Crystal	Symmetry	Case	Functional	Remark	Result	measured
monoclinic PtTaS$_4$	P2/m	at 2 GPa	rVV10	-	DOS within ~0.2 eV of E$_F$ 0.580 states/eV per atom	-
CoAuCuSn3	P-3m1	-	r²SCAN	-	cell parameter a 4.091 angstrom; c-axis lattice parameter 15.85 angstrom; ρ 9.768 g/cm3; average nearest-neighbor distance 2.597 angstrom	-
rhombohedral CuCd$_6$	R$\bar{3}$	-	HSE06	-	E$_f$ 0.04 eV per atom	-
orthorhombic Ir$_2$VYSb$_2$	Pmn2$_1$	-	PBEsol	-	CBM effective mass 1.15 m_e	-
orthorhombic TaGaCa$_4$O$_8$	Cmmm	-	MACE-MPA-0 (machine-learned potential)	-	softest optical mode frequency at q = 0 (negative if unstable) -165.2 cm^-1	-
monoclinic SbP$_3$Se$_6$	P2$_1$/m	-	r2SCAN+D3(BJ)	-	E$_f$ -0.02 eV per atom	-
tetragonal RuTlCsBr$_6$	P4$_2$/mmc	-	r²SCAN	doubtful: the run may have ended in a false, metastable or unconverged electronic or spin state	DOS within ~0.4 eV of E$_F$ 0.427 states/eV per atom; spin polarization near E$_F$ -99.69 %; maximum local spin moment 1.468 μ_B; energy relative to the F$\bar{4}$3m ordering -2.318 meV/atom	-
rhombohedral Ga$_8$Y$_3$Ca	R3m	-	PBEsol	-	cell volume per atom 19.1 A^3/atom	-
monoclinic ordered PtSSe$_{0.5}$Te$_{0.5}$	P2$_1$/m	at 1 GPa	r2SCAN+D3(BJ)	-	cell parameter a 5.123 angstrom; b-axis lattice constant 3.718 angstrom; c-axis lattice parameter 12.84 angstrom; ρ 8.978 g/cm3; average nearest-neighbor distance 2.454 angstrom; minimum first-shell distance around Te 2.619 angstrom	-
triclinic C$_{14}$H$_{12}$N$_2$O$_4$	P$\bar{1}$	-	HSE06+D3(BJ)	doubtful	CBM effective mass 2.63 m_e	-
tetragonal ordered LuSe$_{0.8}$S$_{0.2}$	I4/mmm	-	r²SCAN	-	cell volume per atom 21.7 A^3/atom	-
monoclinic Y$_4$GeBiSe$_2$	P2/m	-	r²SCAN	-	cell volume per atom 26.4 A^3/atom	-
ordered Hf$_{0.25}$Zr$_{0.25}$Ti$_{0.5}$Se$_2$	-	two-dimensional crystal	GW (G₀W₀@r2SCAN)	-	calculated bandgap energy 0.98 eV	-
tetragonal Al$_4$NiAgRu$_2$	P4mm	-	r²SCAN	-	ρ 7.251 g/cm3; average nearest-neighbor distance 2.554 angstrom; cell parameter a 2.987 angstrom; c-axis lattice parameter 12.24 angstrom; Ag-site bond length averaged over the 14 nearest neighbours 2.908 angstrom	-
ZrCrIr6	P4/mmm	-	PBEsol	-	cell volume per atom 14.4 A^3/atom	-
Ti5VAg8	Cmmm	-1.2% biaxial strain in the (001) plane	PBEsol	not the ground state	DOS within ~0.4 eV of E$_F$ 0.713 states/eV per atom; spin polarization near E$_F$ 14.72 %; maximum local spin moment 1.873 μ_B; strain energy per atom 4.203 meV/atom; average in-plane stress (σ$_{xx}$ + σ$_{yy}$)/2 (tensile > 0) -3.564 GPa	-
monoclinic MnLuOTe$_2$	C2/m	-	PBEsol	-	cell volume per atom 20.4 A^3/atom	-
hexagonal ZnPo	P6$_3$mc	+1% biaxial strain in the (0001) plane	BLYP	-	strain energy per atom 1.187 meV/atom; average in-plane stress (σ$_{xx}$ + σ$_{yy}$)/2 (tensile > 0) 0.640 GPa	-
rhombohedral CdNaCl$_3$	R$\bar{3}$	on the lattice of NaCdBr3	PBEsol	-	CBM effective mass 0.42 m_e	-
rhombohedral Li$_4$CaP$_2$	R$\bar{3}$m	-	r²SCAN	-	E$_f$ -0.98 eV per atom	-
cubic Ga$_4$Mn	Im$\bar{3}$m	+4.5% shear strain between [110] and [001]	HISS	not the ground state	DOS within ~0.2 eV of E$_F$ 0.337 states/eV per atom; spin polarization near E$_F$ 20.56 %; maximum local spin moment 3.129 μ_B	unstrained Ga4Mn (cubic PtHg4 type, Im-3m): ordered moment 0.8 μB (for Mn, 1.5 K, neutron powder diffraction)
CoCd	P6/mmm	spins parallel	MS-PBEl	-	DOS within ~0.2 eV of E$_F$ 0.544 states/eV per atom; spin polarization near E$_F$ -37.47 %; maximum local spin moment 1.528 μ_B	-
orthorhombic Ni$_5$Mn	Cmmm	-	LDA	-	DOS within ~0.2 eV of E$_F$ 1.364 states/eV per atom; spin polarization near E$_F$ -9.28 %; maximum local spin moment 2.789 μ_B	-
cubic IrCo$_3$Ti$_4$P$_4$	P$\bar{4}$3m	-	GW (G₀W₀@HSE06)	-	calculated bandgap energy 1.54 eV	-